formula; symmetry; system; method; volume per atom [Å3/atom]; observed
orthorhombic ordered Mg₀.₂₅Cd₀.₇₅O; Cmmm; -; HSE06; 12.2; -
monoclinic PdP₂; C2/c; -1.6% uniaxial strain along [001]; r²SCAN; 16.7; -
RbTlIn2Cl4; P2/m; +1.2% biaxial strain in the (010) plane; OFR2; 32.3; -
tetragonal Ga₂AlBN₄; P4̄2m; +1.5% biaxial strain in the (001) plane; PBEsol; 9.7; -
TaNO; I41md; -; LDA; 12.7; TaNO (P21/c): volume 10.76 Å³/atom (diffraction)
trigonal Ni₂AuIn₂; P3m1; -; PET-OMat-S (machine-learned potential); 17.4; -
tetragonal Pt₃Zn; P4/mmm; -; SevenNet-l3i5 (machine-learned potential); 15.1; Pt3Zn (Pm-3m): volume 14.75 Å³/atom (diffraction)
hexagonal NbTiRuC; P6̄m2; -; PET-OMAD-S (machine-learned potential); 12.9; -